Calculated properties

formula	symmetry	expt.	functional	remark	result
HgSb$_{2}$O$_{6}$	P-31m	-	DD-r²SCANH with spin-orbit coupling	-	calculated bandgap 3.07 eV
NaAuTe	Pnma	-	r2SCAN meta-GGA	-	ε$_{∞}$ 7.00
PbScBr4F	C2/m	-	HSE06 hybrid DFT	-	calculated direct gap E$_{g}$^dir 3.93 eV
Ni$_{3}$In$_{2}$Ga	P-6m2	-	r2SCAN meta-GGA	-	ρ 8.26 g/cc; formation energy with respect to competing phases 17 meV per atom; crystal binding energy relative to isolated atoms 3.87 eV/atom; D(E$_{F}$) 0.44 per eV per atom
indium(I) bromide	Fm-3m	-	a calculation of masses (PBEsol's bands fitted to HSE06's, without spin-orbit coupling)	-	n-type Fermi surface complexity factor N$_{v}$*K* from HSE06 3.9; electron density-of-states effective mass (HSE06) 0.78 m₀; effective mass m* of electrons along the axis of smallest mass from the HSE06 hybrid functional 0.32 m₀; HSE06 electron effective mass along the heaviest direction 0.32 m₀; minimum same-k energy spacing from the lowest conduction band to the next near the conduction band minimum in HSE06 1.93 eV; assured electron Fermi-surface complexity factor N$_{v}$*K* at the HSE06 level 3.9
TaNbO$_{5}$	Pmn2$_{1}$	-	PBE+D3	-	E$_{form}$ -2.72 eV/atom
K2Cr2O7	Cm	K2Cr2O7 (P-1): formation enthalpy -2030 kJ/mol	r2SCAN meta-GGA	-	E$_{form}$ -1.99 eV/atom
calcium indate	Fd-3m	CaIn2O4 (orthorhombic, Pnma): band gap 3.88 eV (powder, diffuse reflectance)	HSE06 hybrid DFT	-	calculated direct gap E$_{g}$^dir 3.58 eV; ρ 5.57 g/cc; formation energy with respect to competing phases -21 meV per atom
CaAlB4	P6/mmm	-	r2SCAN meta-GGA	-	ρ 3.05 g/cc; formation energy with respect to competing phases 231 meV per atom; crystal binding energy relative to isolated atoms 5.27 eV/atom; D(E$_{F}$) 0.14 per eV per atom
HgVO$_{3}$	P-1	-	r2SCAN meta-GGA	-	ε$_{∞}$ 5.79
niobium dioxyfluoride	P-6m2	-	r2SCAN meta-GGA	without LO-TO splitting	top zone-centre optical mode 881 cm-1
Na$_{4}$AuBi$_{5}$	P4/mmm	-	r²SCAN+rVV10, from the Fermi surface	-	average unscreened plasma frequency 6.42 eV
AgMgVO$_{4}$	Cmcm	-	HSE06 hybrid DFT	-	calculated direct gap E$_{g}$^dir 3.86 eV
Li$_{3}$LuF$_{6}$	R3	-	r²SCAN+rVV10	-	ρ 4.91 g/cc; formation energy with respect to competing phases 86 meV per atom; crystal binding energy relative to isolated atoms 5.10 eV/atom
In$_{4}$Se$_{3}$S	R3m	-	r²SCAN+rVV10	-	mean atomic volume 28.7 Å3/atom
As2 Ni2 Tb1	P4/nmm	-	r2SCAN meta-GGA	-	E$_{form}$ -0.87 eV/atom